PBE gives ε-iron monosilicide a ΔHf of -0.51 eV per atom. Measurements on it find a formation enthalpy of -78.8 kJ/mol (298.15 K).
PBEsol gives cubic perovskite calcium titanate a ΔHf of -3.19 eV per atom. In experiments on CaTiO3 (Pnma), the formation enthalpy is -1660.6 kJ/mol (298 K).
B3LYP predicts that pyrite-type manganese diselenide has a ΔHf of -0.69 eV per atom. When MnSe2 (Pa-3) is measured, the formation enthalpy is -40 kcal/mol.
r²SCAN predicts that orthorhombic arsenic pentoxide has a ΔHf of -1.19 eV per atom. When it is measured, the formation enthalpy is -915.9 kJ/mol (298 K).
PBEsol gives In₃Pd₂ (space group P3̄m1, No. 164) a ΔHf of -0.50 eV per atom. In experiments on In3Pd2 (P-3m1), the formation enthalpy is -276.2 kJ/mol (powder, 320 K, liquid-tin solution calorimetry).
RPBE predicts that distorted-rutile niobium dioxide (space group I4₁/a, No. 88) has a ΔHf of -2.36 eV per atom. When it is measured, the formation enthalpy is -795 kJ/mol (298 K).
PBEsol predicts that NaP₂S₆Yb (space group P1̄, No. 2) has a ΔHf of -0.83 eV per atom.
BLYP predicts that Al₂₀LaTi₂ (space group Fd3̄m, No. 227) has a ΔHf of -0.27 eV per atom.
MACE-MPA-0 (a learned potential that was trained on PBE), at its own relaxed structure and not DFT's predicts that claudetite I (arsenic trioxide) has a ΔHf of -1.15 eV per atom. Experiment gives it a formation enthalpy of -313 kcal/mol for As4O6 (monoclinic, 298 K).
PBEsol predicts that BrCsI₂Pb (space group Pnma, No. 62) has a ΔHf of -1.09 eV per atom.
BEEF-vdW predicts that Mo₄O₁₅Y₂ (space group P2₁/c, No. 14) has a ΔHf of -2.48 eV per atom.
MACE-MPA-0 (a learned potential that was trained on PBE), at its own relaxed structure and not DFT's predicts that samarium monosulfide (space group Fm3̄m, No. 225) has a ΔHf of -2.03 eV per atom. Measurements on it find a formation enthalpy of -431 kJ/mol (cubic, 298 K).
r²SCAN+rVV10 predicts that BiO₈Se₂V (space group P2₁/c, No. 14) has a ΔHf of -1.48 eV per atom.
OFR2 gives CdEr₂S₄ spinel a ΔHf of -1.81 eV per atom.
HSEsol predicts that Co₂Sc (space group Fd3̄m, No. 227) has a ΔHf of -0.20 eV per atom. Measurements on Co2Sc (Fd-3m) find a formation enthalpy of -97.49 kJ/mol, or -0.3368 eV/atom (powder, direct synthesis calorimetry).
BEEF-vdW gives AlPd₂ (space group Pnma, No. 62) a ΔHf of -0.79 eV per atom.